DFT results

compound & symmetry & case & method & remark & result & measured \\
\hline
kappa-Mo₄O₃Zr₉(101̄0) surface & - & top layer 2 Zr, then 4 O & r²SCAN & - & work function 2.67 eV & - \\
TmTe3 & Cmcm & - & r²SCAN+rVV10 & - & layer spacing in the crystal 12.72 Å; shortest contact between layers 4.30 Å & - \\
AuS₂Y & R3̄m & - & r²SCAN+rVV10 with HSE06 band edges & - & p type limit above valence band 0.12 eV; n type limit below conduction band 1.29 eV & - \\
In₂Se₃ & Imm2 & Zn dopant on an In site & r²SCAN+rVV10 with HSE06 band edges & further charges may be stable & transition level above valence band (0/-1) 0.52 eV; transition level below conduction band (0/-1) 0.62 eV & - \\
ZrTiBi & I4/mmm & (110) surface, ending in half a plane of Ti over ZrBi & r²SCAN & - & moment within spheres of topmost atoms (Ti) 1.32 μB & - \\
zinc-blende GeSi & - & vacancy–C defect pair (Vac_Si–C_Si), chemically ordered alloy & HSE06 & C_Si–v_Si(0) can rearrange into a lower defect; C_Si–v_Si can rearrange into a lower defect; another spin is within 0.1 eV & net spin moment (charge 0) 0 μB & - \\
CdMg₂Se₃ & Cc & Co dopant on a Mg site, 4a (0, 0.08, 0) & r²SCAN+rVV10 with HSE06 band edges & - & transition level above valence band (+1/0) 0.34 eV; transition level below conduction band (+1/0) 2.54 eV; transition level above valence band (0/-1) 2.80 eV; transition level below conduction band (0/-1) 0.08 eV & - \\
AlLa₃MgO₈Sr(110) surface & Amm2 & top layer AlLa3MgO8Sr, then AlLa3MgO8Sr & r²SCAN & - & outer atoms move out from slab middle (Al) -0.09 Å; outer atoms move out from slab middle (Sr) -0.15 Å; outer atoms move out from slab middle (Mg) 0.08 Å & - \\
cubic double perovskite Ba₂MgO₆W(111) surface & - & top layer a half-occupied layer of Mg, then BaO₃, from the bulk band edges & r²SCAN & - & electron affinity 0.88 eV & - \\
orthorhombic perovskite GaLaO₃ & - & - & r²SCAN & - & volume 11.8 Å³/atom & volume = 11.78 Å³/atom (diffraction) \\
O3-NaO₂Rh & - & O vacancy defect & HSE06 & - & transition level above valence band (0/-1) 2.32 eV; transition level below conduction band (0/-1) 0.90 eV; transition level above valence band (-1/-2) 2.75 eV; transition level below conduction band (-1/-2) 0.47 eV & - \\
β-N₄Si₃ & - & O–C defect pair (Oᵢ–C_Si) & r²SCAN & C_Si–O_i(-4) can rearrange into a lower defect; some electrons of C_Si–O_i(-4) may be the host's own; C_Si–O_i(-4) may not be converged; C_Si–O_i can rearrange into a lower defect; the host may rearrange around O_i(-2) & binding energy (positive if they attract) (C_Si(-2) + O_i(-2) → C_Si–O_i(-4)) -0.74 eV & - \\
α-BW(001) surface & I4₁/amd & top layer B, then W & r²SCAN & - & surface energy 2.72 J/m2 & - \\
Ba3ZrS5 & I4/mcm & (110) surface, ending in BaS2 over Ba2Zr2S4, from the bulk band edges & r²SCAN+rVV10 & - & ionization potential 4.57 eV & - \\
beta-Ga₂O₃ & - & Ge–F defect pair (Ge_Ga–F_O) & r²SCAN & - & binding energy (positive if they attract) (F_O(+1) + Ge_Ga(+1) → F_O–Ge_Ga(+2)) -0.87 eV & - \\
GeIrSe & P2₁ & P dopant on a Se site, under growth conditions most conducive to the defect, on the 2a site at (0.34, 0.26, 0.94) & r²SCAN with HSE06 band edges & - & formation energy with Fermi level in mid gap 0.84 eV & - \\
O₈Sr₆Ti & Fm3̄m & Co dopant on a Ti site & r²SCAN with HSE06 band edges & further charges may be stable & emission width at 300 K (hole capture at charge -2) 0.62 eV & - \\
Ac₃IS₈Si₂ & C2/c & Mg dopant on an Ac site, Wyckoff position 8f (0.2, 0.38, 0.68), at the chemical potential limit most favorable to the defect & r²SCAN+rVV10 with HSE06 band edges & - & formation energy with Fermi level in mid gap 1.04 eV & - \\
SSe₂Y₂(011) surface & Immm & top layer Se, then Y, from the bulk band edges & HSE06 & - & electron affinity 4.34 eV & - \\
NiUSe3 & Pnma & (010) surface, ending in Ni over Se and, on the other side, ending in Se over USe & r²SCAN & - & mean surface energy 0.68 J/m²; mean tensile surface stress averaged over directions 1.2 N/m & - \\
In₇Sr₁₁ & Fm3̄m & dilute Sb impurity & r²SCAN & it replaces In & heat of solution at saturation 0.13 eV; change of volume -13.5 Å³ per solute atom & - \\
Ruddlesden-Popper Al₂La₂O₇Sr & - & La vacancy defect, under the most favorable growth conditions for the defect & r²SCAN with HSE06 band edges & further charges may be stable & formation energy with Fermi level in mid gap 1.77 eV & - \\
AlGa₇O₁₂(001) surface & P1̄ & top layer O, then 2 Ga, O and 2 O & r²SCAN & - & theoretical gap at face 2.87 eV & - \\
ilmenite-type GeMgO₃ & - & antisite Mg on the Ge sublattice & HSE06 & further charges may be stable & transition level above valence band (-1/-2) 1.78 eV; transition level below conduction band (-1/-2) 4.16 eV & - \\
NiPt₁₋ₓFeₓ (x = 0.25) & P4/mmm & statistically disordered mixed crystal & r²SCAN & - & mean nearest neighbour distances (Ni–Pt) 2.61 Å; mean nearest neighbour distances (Ni–Fe) 2.57 Å; mean nearest neighbour distances (Pt–Pt) 2.70 Å; mean nearest neighbour distances (Pt–Fe) 2.60 Å; mean nearest neighbour distances (Fe–Fe) 2.68 Å & - \\
Al₄₅V₇(001) surface & C2/m & top layer a half-occupied layer of Al, then Al and Al & r²SCAN & - & outer atoms move out from slab middle (Al) 0.13 Å & - \\
B₄Rh₄Th(100) surface & P4₂/nmc & top layer B, then 2 Rh & r²SCAN & - & work function 4.79 eV & - \\
InMg₂Pd(100) surface & P4/mmm & top layer a half-occupied layer of PdIn, then 2 Mg & r²SCAN & - & outer atoms move out from slab middle (Pd) -0.16 Å; outer atoms move out from slab middle (In) 0.15 Å & - \\
Ir₄Si₅ & P2₁/m & neutral Si vacancy defect, 2e (0.49, 0.25, 0.92), Si-rich environment & r²SCAN & - & unrelaxed formation energy 3.15 eV; change of net moment 0.0 μB & - \\
La2Zr2O7 & Cmc21 & (010) surface, ending in LaO over O & r²SCAN & - & filled surface states above valence top 0.26 eV; tensile surface stress averaged over directions 0.4 N/m & - \\
Li₈N₂Te & I4₁md & N vacancy defect & r²SCAN with HSE06 band edges & - & zero phonon line (electron capture at charge +2) 2.41 eV; relaxation energy (electron capture at charge +2) 0.58 eV; mean phonon energy (electron capture at charge +2) 57 meV; lower bound on the Huang Rhys factor (electron capture at charge +2) 10.1; classical barrier to nonradiative capture (electron capture at charge +2) 1.45 eV; emission peak if radiative (electron capture at charge +2) 1.83 eV & - \\
YCr0.25Mn0.75O3 & Pnma & random alloy & r²SCAN+U & - & mean sizes of spin moments in atomic spheres (Cr) 2.42 μB; mean sizes of spin moments in atomic spheres (Mn) 3.35 μB & - \\